formula	space group	case	theory	remark	net spin moment [μB per atom]	expt.
Ni9AuBi2	P4/mmm	-	PBEsol	-	0.07	-
MnIr3Al2	P-3m1	-	vdW-DF-C09	-	0.67	-
FeBr2	C2/m	on the lattice of MnBr2	r²SCAN+rVV10	-	0.00	unstrained FeBr2 (P-3m1): saturation moment per atom = 1.416 μB (in a saturating field, 4.2 K, magnetization above the metamagnetic transition at 3.15 T)
Rb2AgNiF6	Fm-3m	-	BLYP	-	0.10	-
Co7Sn	Fm-3m	-	LDA	-	1.27	-
Na3MoO4	I-42m	on the lattice of Na3CrO4	LDA	-	0.11	-
RuAu7	Fm-3m	lattice parameters set to RuIr7 values	PBEsol	-	0.00	-
PtCoGa	C2/m	-	r2SCAN	-	0.46	-
Cu2NiSnO4	P2/m	ferromagnetic alignment	r2SCAN	-	0.25	-
Fe2Pt2Ni3	Cmmm	uniaxial [100] strain of +1%, laterally clamped	r2SCAN	-	1.23	-
WFe2AuN	P4/mmm	lattice parameters set to CrFe2AuN values	LDA	-	0.43	-
NbCo4Mo	C2/m	-	PBEsol+SOC	-	0.49	-
MnTaSe3	P21/m	under an applied pressure of 1 GPa	rVV10	-	0.00	-
Fe7Ni	I4/mmm	-	N12	-	2.15	-
TiMnFe4	F-43m	applied [001]–[110] shear of +1.12%	r2SCAN	doubtful	1.90	-
BaCo2Pb2	I4/mmm	-	WC	-	0.23	-
Ce2NiRh5B2	I4/mmm	-	r2SCAN	-	0.09	-
ordered MnIn0.5Ga0.5	P4/mmm	-	LDA	-	1.21	-
Ba2Al3FeO8	P3	-	HSE06	-	0.36	-
CrPt	P4/mmm	uniaxial strain ∥ [001]: -3%	PBEsol	-	0.00	-
copper(III) fluoride (CuF3)	C2/m	applied [010]–[001] shear of +4.5%	PBEsol+D3	doubtful: the cell isn't fully relaxed	0.50	-
H2Mn2O3	P-3m1	lattice parameters set to H2Zn2O3 values	r²SCAN+rVV10	-	1.43	-
CoPtNi2Ag4	I4mm	-	MS-B86bl	-	0.38	-
Fe3Co4Si	I4/mmm	-	PBEsol	-	1.70	-